Simulation summary

SnGe4Si [Imm2], external pressure of 3 GPa; GFN1-xTB (tight binding); atomic volume 24.2 Å³ per atom
ScKTe2 [P-3m1]; vdW-DF2; lowest q = 0 optical phonon frequency ν_opt (minus sign if imaginary) 79.16 cm⁻¹
YMgAl [Imma]; PBEsol; formation energy per atom -0.29 eV/atom
Mg4HfSiO8 [F-43m]; PBEsol (remark: without LO-TO splitting); highest Γ-point phonon frequency 831 cm⁻¹
CaMg7O8 [P3m1]; PBEsol; elastic stiffness coefficient c13 94.99 GPa; elastic stiffness coefficient c33 84.47 GPa; elastic stiffness coefficient c44 58.29 GPa; ν_VRH 0.354; longitudinal sound velocity v_l (polycrystalline) 7.011 km s⁻¹; polycrystalline transverse sound velocity 3.337 km s⁻¹
YSc3P4 [Pm-3m]; PBEsol; polycrystalline transverse sound velocity 4.145 km s⁻¹; Debye temperature Θ_D from the average sound velocity 511.2 K
K2TlInBr4 [P2/m]; r2SCAN+SOC; atomic volume 36.6 Å³ per atom
Al7P2AsSb4 [R3m]; HSE06; calculated band-gap energy 1.05 eV
Zn5S4Te [P3m1], -3% strain applied along the [1-100] axis; HSE06; mean strain normal to the load axis 0.854 %
Cd2Mg2HgZnS6 [Cm]; HSE06; volumetric mass density 4.287 g/cm^3; mean nearest-neighbour (NN) spacing 2.443 Å; a 15.00 Å; lattice parameter b 4.062 Å; lattice parameter c 9.641 Å; interaxial angle β in the conventional cell 105.1 °
SnBr2 [C2/m], +0.75% strain applied along the [100] axis; DD-PBE0+SOC; calculated min. direct gap 2.891 eV [experimental value: unstrained SnBr2 (Pnma): band gap 3.4 eV (powder, 300 K, diffuse reflectance)]
CaNb2O6 [C2/m]; PBEsol; Debye temperature Θ_D from the average sound velocity 470.3 K
alpha-Sn; PBEsol; atomic volume 35.0 Å³ per atom [experimental value: volume 34.19 Å³/atom (diffraction)]
CdPbAsSb [Cc]; r2SCAN (remark: without LO-TO splitting); highest Γ-point phonon frequency 193 cm⁻¹
CsAgO2 [Pmmm]; PBEsol; compression modulus 46 GPa
Be2Zn3SSe4 [R3m]; PBEsol; compression modulus 73 GPa
MgHg3O4 [P-4m2]; PBEsol; formation energy per atom -0.83 eV/atom
tetragonal SrHfO3 [I4/mcm], +2% biaxial strain in the (001) plane; DD-RSH-CAM; calculated band-gap energy 6.88 eV [experimental value: unstrained SrHfO3 (cubic perovskite, Pm-3m): band gap 6.1 eV]
Pd2InF8 [C2/m]; rVV10 (remark: without LO-TO splitting); highest Γ-point phonon frequency 556 cm⁻¹
ScB3N4 [Pm]; HSE06; lowest q = 0 optical phonon frequency ν_opt (minus sign if imaginary) 83.93 cm⁻¹
CuAu-type MnRh; LDA; density of states within about 0.2 eV of the Fermi energy 0.788 states/eV per atom; Fermi-surface average of v_F 4.135 10⁵ m/s; near-E_F spin polarization 64.00 %; highest spin magnetic moment among all atomic sites 3.177 μB [experimental value: ordered moment 2.3 μB (tetragonal CuAu (L1_0) type, for Mn, 77 K, neutron diffraction)]
Nb2Se5 [Fdd2]; r2SCAN (remark: doubtful: this method may have relaxed the cell to another structure than the given one); lowest q = 0 optical phonon frequency ν_opt (minus sign if imaginary) -51.85 cm⁻¹; mean high-frequency relative permittivity 7.288
PbHg4S3Se2 [C2/m]; PET-OMat-S (machine-learned potential); lowest q = 0 optical phonon frequency ν_opt (minus sign if imaginary) -94.34 cm⁻¹
Ge2MnSe4 [R-3m], at 3 GPa; r2SCAN+rVV10 (remark: without LO-TO splitting); highest Γ-point phonon frequency 267 cm⁻¹
TiZr3O8 [I-42m]; r2SCAN+rVV10; atomic volume 11.0 Å³ per atom
Cd2Sn2S3Se [Cm]; HSE06; calculated min. direct gap 2.078 eV; hole conductivity effective mass (directional harmonic mean) 0.792 m0
Sc3AlN4 [Cmmm]; HSE03; atomic volume 10.6 Å³ per atom
ScGaAl2O6 [R3m]; G0W0+BSE; refractive index at 589 nm including excitonic effects 1.859
Cd2Zn2S3Se [Cmm2]; PBEsol; lowest q = 0 optical phonon frequency ν_opt (minus sign if imaginary) 51.36 cm⁻¹
Pd5In [P4/mmm]; r2SCAN; atomic volume 15.8 Å³ per atom
PbSnSSe [P2/m]; HSE06; atomic volume 27.1 Å³ per atom
Nb5CN4 [P-6m2]; MACE-MPA-0 (machine-learned potential); elastic stiffness coefficient c44 99.78 GPa; ν_VRH 0.328; longitudinal sound velocity v_l (polycrystalline) 8.279 km s⁻¹; polycrystalline transverse sound velocity 4.191 km s⁻¹; Debye temperature Θ_D from the average sound velocity 627.5 K